| Formula | Space group | Functional | Cell volume per atom [Å³ per atom] | experimental value |
|---|---|---|---|---|
| ordered Mg₀.₅Cd₀.₅O | P4/mmm, no. 123 | PBEsol | 11.6 | - |
| C54 TiGe₂ | Fddd, no. 70 | r2SCAN | 15.8 | volume 15.97 Å³/atom (diffraction) |
| ordered AlP₀.₅Sb₀.₂₅As₀.₂₅ | Pm, no. 6 | GFN1-xTB (tight binding) | 22.2 | - |
| ordered KSn₁.₂₅Si₁.₇₅P₃ | Pm, no. 6 | PBE | 25.9 | - |
| InP | - | PBEsol | 25.3 | volume 25.27 Å³/atom (diffraction) |
| ThRhGa | P6̄2m, no. 189 | PBEsol | 19.7 | - |
| AuZn | P6₃/mmc, no. 194 | SevenNet-l3i5 (machine-learned potential) | 19.3 | AuZn (Pm-3m): volume 16.23 Å³/atom (diffraction) |
| TiCrV2O8 | C2/m | SevenNet-0 (machine-learned potential) | 12.4 | - |
| herzenbergite (SnS) | - | PBEsol | 23.4 | volume 24.19 Å³/atom (diffraction) |
| ZrSi2-type HfSi₂ | - | PBEsol | 15.9 | volume 16.23 Å³/atom (diffraction) |
| Bi₅SbSeTe₈ | Cm, no. 8 | PET-OMat-S+D3(BJ) (machine-learned potential) | 32.8 | - |
| ordered PbS₀.₅Se₀.₅ | P4/nmm, no. 129 | SevenNet-l3i5 (machine-learned potential) | 28.6 | - |